Computed values

TaTe$_{2}$ (space group Fmm2) | r2SCAN+D3(BJ) | volume: 27.5 Å³ per atom [measured: TaTe2 (C2/m): volume 26.32 Å³/atom (diffraction)]
HgO (space group R3m) | vdW-DF (remark: doubtful: it relaxed to a cell whose proportions differ from the given one's by over 8%) | volume: 17.5 Å³ per atom [measured: HgO (Imm2): volume 16.13 Å³/atom (diffraction)]